First-principles data

Within r²SCAN, BaW2TeO9 in P21 is found to have a volume of 14.1 Å3/atom. Experimentally, it has a volume of 13.97 Å³/atom (293 K, diffraction).